Simulation summary

formula	space group	system	functional	result	measured
monoclinic Ge₂BiSbTe₅	#8	(010) surface plane, t_film = 9.1 Å	GGA-PBEsol	mean distance to the nearest neighbour 2.801 Å; distance between the film's outermost nuclei 6.683 Å; shortest distance between two atoms 2.682 Å	-
cubic Ag2O	Pn-3m	(111) surface, 10.9 Å film	HSE	ionization potential 5.73 eV	-
trigonal RuIr₃Ni₂Si₃	#156	-	r²SCAN	density of states within about 0.4 eV of the Fermi level 0.650 states/eV per atom	-
Li2CuO2	Immm	(010) surface, 3.7 Å film	GGA-PBEsol	density of states within about 0.2 eV of the Fermi level 0.694 states/eV per atom	-
C54 TiSi2	Fddd	Sn substituting for Si, under +2.4% of biaxial strain in the (001) plane, 1 in 24	LDA	density of states within about 0.4 eV of the Fermi level 0.374 states/eV per atom	-
orthorhombic PdSeS	#29	(100) surface plane, t_film = 11.7 Å	r²SCAN	computed band gap 0.63 eV	bulk PdSeS (PdS2 type): band gap = 0.65 eV
trigonal YInAlN₃	#156	C incorporated on the N sublattice (next to 3 Al and 3 Y), 1 out of 12	GGA-PBE	lattice constant a 3.285 Å; lattice constant c 7.845 Å; mean distance from the doped site to its 6 nearest neighbours 2.316 Å; change in volume per atom 1.110 %	-
tetragonal LaCuOSe	#129	(100) surface plane, t_film = 8.1 Å	GGA-PBEsol	computed smallest direct gap 1.419 eV	bulk LaCuOSe (P4/nmm): band gap = 2.8 eV (powder, diffuse reflectance absorption edge)
hexagonal GaS	#186	2D sheet, 3-layer-thick film	RPBE+D3	hole mass (harmonic mean over directions) 4.997 m_e	-
rhombohedral CuCrS₂	#160	with +3% equibiaxial strain applied parallel to (0001)	r²SCAN	largest spin moment on one atom 3.044 μB	unstrained CuCrS2 (R3m): ordered moment = 2.37 μB (for Cr, by neutron diffraction)
InAlAsSb	P3m1	Te substituting for Sb, 1 in 9	LDA	lattice constant a 4.263 Å; lattice constant c 7.091 Å; mean distance from the doped site to its 4 nearest neighbours 2.793 Å; change in volume per atom 0.203 %	-
HfZrS4	-	sheet	HSE	computed widest gap near the Fermi level 1.888 eV; computed gap between filled and empty levels 1.888 eV	-